Calculated properties

Within PBEsol, GaAlAs2 (space group P-4m2) is found to have a volume per atom of 22.8 Å³/atom.
Within MEAM (force field), PdNi (space group P-6m2) (+1.5% biaxial strain in the (10-10) plane) is found to have an energy difference ΔE with respect to the unstrained lattice of 5.098 meV per atom and an avg. in-plane stress (+ = tension) of 4.020 GPa.
VWMoSi6 (space group Fmm2) ([100], [010] shear strain component = +6.75%) was studied in r²SCAN, where its calculated band gap equals 0.00 eV.
ordered LuIn1.5Al1.5 (space group Pmm2) (lattice fixed to that of Lu2In3Ga3) was studied in PBE, where its calculated band gap equals 0.00 eV.
Within r²SCAN, defect chalcopyrite CdGa2Se4 (space group I-4) is found to have a volume per atom of 26.1 Å³/atom. Experiment gives CdGa2Se4 (I-4) a volume of 25.28 Å³/atom (diffraction).
Ge5Si7 (space group P3m1) (-0.5% (10-10) biaxial strain) was studied in PBE, where its cell length c equals 19.38 Å, its density equals 3.597 g cm⁻³, its average distance from each atom to its closest neighbor equals 2.394 Å, its shortest bond length from Si to its first coordination sphere equals 2.371 Å, its longest Si–neighbour distance in the first coordination sphere equals 2.428 Å and its out-of-plane strain ε⊥ for the (10-10) orientation equals 0.208 %.
γ-zirconium monohydride (space group P42/mmc) was studied in SevenNet-l3i5 (machine-learned potential), where its heat of formation equals -0.42 eV atom⁻¹.
Within PBE, NiAs-type molybdenum mononitride (space group P63/mmc) (-1.5% [0001] uniaxial strain) is found to have an a-axis lattice constant of 2.867 Å, a cell length c of 5.604 Å, a density of 9.153 g cm⁻³, an average distance from each atom to its closest neighbor of 2.169 Å, a shortest bond length from N to its first coordination sphere of 2.169 Å and a longest N–neighbour distance in the first coordination sphere of 2.169 Å. In the lab, unstrained MoN (hexagonal) shows a density of 9.18 g/cm³ (theoretical (full) density).
Ga2AlP2Sb (space group P3m1) was studied in PBE, where its shear modulus (VRH average) equals 37.83 GPa, its VRH-averaged elastic modulus E equals 94.81 GPa, its C11 equals 118.7 GPa, its C12 equals 41.69 GPa, its C13 equals 30.21 GPa and its C33 equals 134.9 GPa.
Within PBEsol, InGaAlN3 (space group P63mc) is found to have a harmonic average of the effective mass of holes over crystal directions of 0.595 mₑ, a shear modulus (VRH average) of 83.09 GPa, a VRH-averaged elastic modulus E of 214.1 GPa, a C11 of 283.7 GPa and a C12 of 112.8 GPa.
Within PBEsol, PdCo2Ni (space group P4/mmm) is found to have a density of 10.17 g cm⁻³, an average distance from each atom to its closest neighbor of 2.477 Å, an a-axis lattice constant of 2.540 Å, a cell length c of 7.158 Å and an average Pd-site bond length (12 nearest neighbors) of 2.591 Å.
Within PBE, IrPd3Si4 (space group Pm) (on the lattice of IrNi3Si4) is found to have an average distance from each atom to its closest neighbor of 2.354 Å and an average Pd-site bond length (10 nearest neighbors) of 2.546 Å.